Compound, Symmetry, Theory, Result, experimental value
Ti₂CrRh, P4/mmm, PET-OMat-S (machine-learned potential), minimum optical phonon frequency ω_min at the Γ point (imaginary modes negative) 157.3 cm^-1, -
barium carbonate, Pmmn, PET-OMat-S (machine-learned potential), volume 14 Å³ per atom, "BaCO3 (Pnma): volume 15.23 Å³/atom (298 K, diffraction)"
CaO₆Br₂, C2/c, r²SCAN, volume 15 Å³ per atom, -
Ga₄TaNb₃O₁₆, C2, rMS-RPBEl, calculated band-gap energy 3.5 eV, -